Computed values

Compound; Space group; Case; Theory; V/N [Å³/atom]; experiment
rhombohedral MgHg₆Se₅Te₂; R3m, rhombohedral; -; HSE06; 30.8; -
HfIn2Sn; I-4m2; -; PET-OMat-S (machine-learned potential); 23.1; -
MoN2; P-6m2; at 4 GPa; vdW-DF-cx; 9.3; -
tetragonal ScGeSb; P4/nmm, tetragonal; -; r2SCAN+rVV10; 21.3; -
rutile magnesium difluoride; P4₂/mnm, tetragonal; -; PBEsol; 10.9; volume 10.87 Å³/atom (diffraction)
trigonal AlSiCN; P3m1, trigonal; under 4 GPa pressure; PBEsol; 10.2; -
orthorhombic TaTi₃Si₄; Pmm2, orthorhombic; -; PBEsol; 14.8; -
tetragonal YAlN₂; I-42d, tetragonal; -; r²SCAN; 12.7; -
rhombohedral Cd₂HgBe₂S₅; R3m, rhombohedral; -; r²SCAN; 20.8; -
NiSi2; Fm-3m; +0.75% biaxial strain in the (110) plane; optPBE-vdW; 13.8; unstrained NiSi2 (Fm-3m): volume 13.17 Å³/atom (diffraction)
ScTiMn4; F-43m; -; PET-OMat-S (machine-learned potential); 13.2; -
1T-TiTe2; P-3m1; -; rVV10; 27.9; volume 26.76 Å³/atom (diffraction)